r²SCAN+rVV10 gives As2Se2S (#12) an average volume per atom of 24 Å³/atom.
r²SCAN+rVV10 predicts that SiSe (silicon monoselenide) (#36) has an average volume per atom of 24 Å³/atom.
DFT-r2SCAN predicts that AlCa2SrN3 (#14) has an average volume per atom of 15 Å³/atom.
DFT-r2SCAN predicts that Bi3Se4 (#166) has an average volume per atom of 30 Å³/atom. Experiment gives it a volume of 29.67 Å³/atom (diffraction).